According to HSE, Pd$_{5}$O$_{8}$ (F-43m) has a harmonic mean of the directional hole effective masses of 2.827 m_0. According to r²SCAN, the Ag$_{2}$GeSTe$_{2}$(010) surface (Cmc2$_{1}$) (10.9 Å film) has a surface energy of 0.21 J/m^2. According to MS1, the (100) surface of LaRh2SbAs (P4/nmm) (6.6 Å film) has a N(E) within ~0.2 eV of E$_{F}$ of 0.683 states/eV per atom. According to r²SCAN, a thin film exposing the (0001) face of Sn$_{2}$Sc$_{6}$O (about 10 Å thick (on the ordered crystal's own axes)) has a work function Φ of 3.82 eV. According to HSE12s, ordered W$_{0.5}$Mo$_{0.5}$ (P4/nmm) has a computed E$_{g}$ of 0.00 eV. According to r²SCAN+SOC, the Sn$_{2}$PdLa(001) surface (Cmcm) (4.6 Å film) has a work function Φ of 4.25 eV. At the r²SCAN level, Ag$_{2}$O$_{3}$ (Fdd2) shows a unit-cell edge length a of 10.49 Å, a unit-cell edge length b of 12.90 Å and a c-axis length of 3.696 Å. Experimentally, Ag2O3 (Fdd2) has a = 10.49, b = 12.869, c = 3.664 Å (diffraction, on the paper's own axes). According to PET-MAD-S 1.6 (machine-learned potential), RuSrPF (P4/nmm) has an average volume per atom of 17.4 Å³/atom. According to GGA-PBEsol, P substituting for O (site 1 of 4) in Hf3SnO8 (P2) (1 in 16) has a computed largest energy gap near the Fermi level of 0.971 eV and a computed E$_{LUMO}$ − E$_{HOMO}$ of 0.000 eV. According to r²SCAN, In$_{4}$GaAsPSb$_{3}$ (Pm) has an E$_{form}$ of -0.25 eV atom⁻¹. According to GGA-PBEsol, the BiAlS$_{2}$(11-20) surface (R-3m) (7.0 Å film) has a conduction band minimum below the vacuum level of 4.31 eV. According to HISS, the (100) surface of YFePdSi2 (I-4m2) (7.9 Å film) has a N(E) within ~0.2 eV of E$_{F}$ of 0.313 states/eV per atom, a spin polarization P close to the Fermi level of 27.18 % and a maximum spin magnetic moment on a single atom of 2.592 Bohr magnetons. According to rVV10, the neutral $\mathrm{Ga_{Se}}$ defect (site 5 of 8) in Al$_{4}$Ga$_{3}$InSe$_{8}$ (P3m1) (48-atom cell, from the pure elements) has a defect formation enthalpy ΔH$_{f}$ of 2.65 eV. According to PET-MAD-S 1.6 (machine-learned potential), the (110) surface of Fr2NaInF6 (Fm-3m) (6.4 Å film) has a surface energy of 0.38 J/m^2. According to HSE12s, the (100) surface of Sc5SiTe4 (I4/m) (13.6 Å film) (remark: doubtful: it includes the strain energy of another functional's geometry) has a surface energy of 0.88 J/m^2. According to AM05, a neutral Sn vacancy in ZrSnS3Se (Imm2) (24-atom cell, from the pure elements) (remark: doubtful: it includes the strain energy of another functional's geometry) has a defect formation enthalpy ΔH$_{f}$ of 2.79 eV. According to HSE06+D3(BJ), TiHf$_{2}$Se$_{4}$Te$_{2}$ (C2/m) (remark: doubtful) has a N(E) within ~0.4 eV of E$_{F}$ of 0.162 states/eV per atom. At the HSE level, the $\mathrm{Ti_{Ca}}$ defect in Bi$_{2}$Ca$_{3}$Sb (P6$_{3}$/mcm) (16.7% Ti) shows a computed E$_{LUMO}$ − E$_{HOMO}$ of 0.000 eV. At the GGA-PBEsol level, TaScN$_{2}$O (Ima2) shows a ρ of 7.799 g/cm³, an average nearest-neighbor distance ⟨d$_{NN}$⟩ of 2.048 Å, a unit-cell edge length a of 7.707 Å, a unit-cell edge length b of 5.360 Å, a c-axis length of 5.564 Å and a Sc–neighbour distance averaged over the 5 closest atoms of 2.184 Å. According to r²SCAN, a thin film exposing the (10-10) face of AuPd$_{2}$Y$_{3}$Mg$_{3}$ (about 13 Å thick (on the ordered crystal's own axes), with Sc for the outermost Y) has a N(E) within ~0.2 eV of E$_{F}$ of 0.853 states/eV per atom. At the PET-MAD-S 1.6 (machine-learned potential) level, RhZrMg$_{2}$ (P4mm) (remark: doubtful: it relaxed to a cell whose proportions differ from the given one's by over 8%; without LO-TO splitting) shows a top zone-centre optical mode of 273 cm⁻¹. According to MACE-MPA-0 (machine-learned potential), a 2D sheet of ZrTe$_{2}$ (R-3m) (1 layer) (remark: doubtful: it includes the strain energy of another functional's geometry) has an E$_{form}$ of -0.90 eV atom⁻¹. At the MS0 level, a (100) film of CrP2 (about 7 Å thick, with Mo for the outermost Cr) shows a work function Φ of 4.51 eV. At the GGA-PBEsol level, the $\mathrm{Bi_{Hg}}$ defect in SnHgAg$_{2}$Se$_{2}$Te$_{2}$ (Fmm2) (1 in 4) shows a N(E) within ~0.4 eV of E$_{F}$ of 0.174 states/eV per atom.